When RhTiSbO6 in P42nm is calculated with DFT-r2SCAN, the orientationally averaged coefficient of linear thermal expansion αL at 300 K from fully quasiharmonic r²SCAN calculations is 3.9 ppm/K, the proportion of the positive part of the thermal expansion coefficient α at 300 K cancelled by phonons with Grüneisen parameter γ < 0, from the r2SCAN functional is 6 % and the κ_lat/α_linear (r2SCAN, 300 K) is 5.38 MW/m.
We ran DFT-r2SCAN on Nb3Mo3AlSi (niobium molybdenum aluminum silicide) in R3 and found that its intermediate principal plasma energy normalized to the largest is 0.98, its total solar absorptance of a smooth, flat surface is 38 %, its daylight transmittance at a film thickness of 10 nm is 16 %, its plasmonic quality factor −ε1/ε2 at 633 nm is 0.00, its 633 nm reflectivity is 57 % and its polarization contrast in reflectance at 633 nm is 1 points.
When Co3Ga3O8 (cobalt gallium oxide) in R-3m is calculated with DFT-r2SCAN, the B0 is 208 GPa.
We ran DFT-r2SCAN on TiNiZn2 in F-43m and found that its signed spin polarisation of the current (majority +, minority −) is 0.00 %, its lowest Drude plasma frequency in any crystal direction is 2.89 eV, its largest principal plasma frequency is 2.89 eV, its ρ0λ is 19.7 10⁻¹⁶ Ω m², its product of bulk resistivity and mean free path along the most favourable axis is 19.7 10⁻¹⁶ Ω m² and its ρλ along the worst axis is 19.7 10⁻¹⁶ Ω m².
We ran DFT-r2SCAN on ZnAs (zinc monoarsenide) in P2_1/c (temperature: 300) and found that its largest eigenvalue of κ_lat (r2SCAN, phonon BTE, T = 300 K) is 5.38 W m⁻¹ K⁻¹, its κL (avg., isotopically pure, 300 K, r2SCAN-BTE) is 4.27 W m⁻¹ K⁻¹, its Γ_4ph/Γ_total of heat-carrying phonons at 300 K (r2SCAN, BTE) is 11.7 %, its phonon mean free path at which the normalized cumulative κL reaches 0.5 (BTE with r2SCAN, T = 300 K) is 78.8 nm, its a-axis lattice thermal conductivity at 300 K (r2SCAN, phonon BTE) is 5.12 W m⁻¹ K⁻¹ and its phonon thermal conductivity along b at 300 K from r²SCAN Boltzmann transport calculations is 3.91 W m⁻¹ K⁻¹. When ZnAs (Pbca) is measured, the thermal conductivity is 2 W/(m K) (295 K, total conductivity measured at 2-400 K).
When LiAu4 in I4/m is calculated with DFT-PBEsol, the formation energy per atom is -0.26 eV per atom.
When ErMn2H6 (erbium manganese hydride) in F-43m is calculated with DFT-r2SCAN (remark: 4f moments left out), the net spin moment is 0.00 μ_B/atom.
When YBiTe (yttrium bismuth telluride) in P4/nmm is calculated with r²SCAN+rVV10, the average volume per atom is 29.5 Å^3/atom.
We ran DFT-r2SCAN on Na3Li(CN2)2 in R-3 and found that its B0 is 38 GPa.
We ran DFT-r2SCAN on a (11-20)-oriented surface of NaTa3Ir3CuSnGeSb2 in R3m and found that its workfunction is 4.23 eV.
When Sc4SbS3 in P6_3/mmc is calculated with DFT-r2SCAN, the net spin moment is 0.00 μ_B/atom.
When MgIn4N5 in I-4 (wavelength: 633, thickness: 10) is calculated with r²SCAN+rVV10, from the optical spectrum, the free-carrier plasma frequency ωp is 2.62 eV.
We ran DFT-PBEsol on InIrS3 (indium iridium sulfide) in I4_1/amd and found that its shear modulus is 32 GPa and its Young's modulus E is 84 GPa.
When (C2H6)(CH4)(HCl)2(PBrF2) in P1 is calculated with DFT-HSE06, the calculated smallest direct gap is 6.20 eV.
We ran DFT-r2SCAN on a (111)-oriented surface of Cs-Ga-Al-Bi compound Cs4GaAlBi4 in Pnma (remark: perhaps lowered by a distortion) and found that its surface formation energy is 0.25 J m⁻².
When RuO(OH) in P2_1/c is calculated with DFT-r2SCAN, the theoretical density is 6.75 g cm⁻³, the decomposition energy (negative if stable) is 33 meV/atom and the cohesive energy (E_coh) is 4.61 eV per atom.
We ran MPB, on r²SCAN+rVV10 with the gap of HSE06 on r-boron monosulfide in R-3m and found that its smallest centre-to-centre separation of a waveguide pair at λ = 1310 nm is 1361 nm.
We ran r²SCAN+rVV10 on NaSc3S4 (sodium scandium sulfide) in Cmmm and found that its average volume per atom is 18.2 Å^3/atom.
We ran DFT-r2SCAN on the Mg-Cu-Cd-Zn compound Mg4Cu20CdZn15 in R-3m and found that its theoretical density is 7.84 g cm⁻³, its decomposition energy (negative if stable) is 57 meV/atom, its cohesive energy (E_coh) is 2.77 eV per atom and its DOS at EF is 0.23 per eV per atom.
We ran a fit to the RPA's screening (on r²SCAN's bands) on MnNbTe (manganese niobium telluride) in F-43m and found that its inverse screening length μ is 1.47 Å⁻¹.
When W2IrAl2 in I4/mmm is calculated with r²SCAN, with independent particles, the extinction coefficient κ of the film at a wavelength of 193 nm is 2.65, the 193 nm refractive index (RI) of the film is 2.31 and the thickness for OD 3 at 193 nm is 39 nm.
When Ag2InIrO4 (silver indium iridium oxide) in P-31m (temperature: 300, grain: 50, mass of: In, mass: 27.0) is calculated with Boltzmann equation in r²SCAN, with In's mass set to 27, the mean LTC at 300 K and 50 nm grain size from BTE calculations with the r2SCAN meta-GGA after changing one element's atomic mass is 6.39 W m⁻¹ K⁻¹.
We ran DFT-PBEsol on the (103) surface of RuIr2ZnGa2Ge2 in Pnn2 (remark: may be polar) and found that its surface formation energy is 1.64 J m⁻².
When FeRhO2(OH)2 in R3m is calculated with r²SCAN+rVV10, the formation energy per atom is -1.20 eV per atom.
We ran DFT-r2SCAN on Zr4Pt2N (zirconium platinum nitride) in Fd-3m and found that its formation energy per atom is -1.31 eV per atom.
We ran r²SCAN+DMFT at 600 K with no U on the anions and a fixed double counting on Ni5Ti3O12 in R3 (double counting: fixed, bands: r2scan, kelvin: 600, wavelength: 633) and found that its DMFT reflectance at 633 nm is 24 %, its absorption coefficient at a wavelength of 633 nm from dynamical mean-field theory is 12.4 per μm, its DMFT absorption onset (α = 5 μm⁻¹) in the insulating state is 0.8 eV and its solar-weighted absorptance of the 200-nm-thick insulator film from dynamical mean-field theory is 84 %.
When a (0001)-oriented surface of Ge2SbAsSe2 in P3m1 is calculated with r²SCAN+rVV10, the surface formation energy is 0.25 J m⁻².
We ran DFT-r2SCAN on the (110) surface of SrGa2O4 in P21 and found that its surface formation energy is 1.13 J m⁻².
We ran DFT-r2SCAN on CrRh3O6 (chromium rhodium oxide) in R-3 and found that its B0 is 247 GPa.
When CaGa3AlThN6 in P1 is calculated with DFT-PBEsol (remark: without LO-TO splitting), the maximum zone-center phonon frequency (no LO-TO splitting) is 746 cm^-1.
When Mo2I (molybdenum iodide) in P-3m1 is calculated with DFT-r2SCAN, the signed spin polarisation of the current (majority +, minority −) is 0.00 %, the lowest Drude plasma frequency in any crystal direction is 5.51 eV, the largest principal plasma frequency is 7.18 eV, the ρ0λ is 7.3 10⁻¹⁶ Ω m², the product of bulk resistivity and mean free path along the most favourable axis is 6.5 10⁻¹⁶ Ω m² and the ρλ along the worst axis is 10.0 10⁻¹⁶ Ω m².
When ScNiAs (scandium nickel arsenide) in F-43m (carriers: holes) is calculated with PBEsol, with the gap widened to HSE06's, the high-frequency dielectric constant with the band gap corrected to the HSE06 value is 16.3 and the static relative permittivity εr with the bandgap opened to match HSE06 is 19.9.